First-principles data

Formula; Space group; Method; Bulk elastic modulus [GPa]; measured
Mg3RuPd2Ge3; P-62m; PET-OMAD-S (machine-learned potential); 111; -
Zr3Zn4Si2; P-62m; GGA-PBEsol; 130; -
Zn3STe2; I212121; PET-OMat-S (machine-learned potential); 53; -
La2OsFeSi4; Amm2; PET-OMat-S (machine-learned potential); 109; -
NbIr2; C2/m; MACE-MPA-0 (machine-learned potential); 284; -
CrCuNi2; F222; MACE-MPA-0 (machine-learned potential); 164; -
Cu; Im-3m; EAM (force field); 123; Cu (Fm-3m): bulk modulus = 137 GPa
MgS; F-43m; AFQMC; 62; MgS (Fm-3m): bulk modulus = 78.9 GPa (powder, high-pressure equation of state)